[revPBE+D3(BJ)] Ca1 Hg2 O5 Sn1 (P3m1) (remark: doubtful: it includes the strain energy of another functional's geometry): formation energy = -0.97 eV/atom
[PET-OMat-S (machine-learned potential)] Cu1 Zr1 (Pm-3m): formation energy = -0.12 eV/atom
[DFT (PBE)] Fe1 Pt1 (Pm-3m) (remark: not the ground state; doubtful: it includes the strain energy of another functional's geometry): formation energy = -0.06 eV/atom [experimental value: Fe1 Pt1 (P4/mmm): formation enthalpy = -45.9 kJ/mol (give or take 0.02)]
[MACE-MPA-0 (machine-learned potential)] C2 V1 Zr1 (P4/mmm): formation energy = -0.47 eV/atom
[DFT (PBE)] As1 Ga1 In2 Sb2 (Cm): formation energy = -0.17 eV/atom
[DFT (r2SCAN)] Ag2 Co5 Cu1 (P3m1) (remark: doubtful: it includes the strain energy of another functional's geometry): formation energy = 0.25 eV/atom
[DFT (PBE)] ordered Hf0.5Ti0.5B (Pmc2_1) (remark: doubtful: it includes the strain energy of another functional's geometry): formation energy = -0.76 eV/atom
[PBE+U] Na1 Nb1 O8 V2 (Pmmn): formation energy = -2.53 eV/atom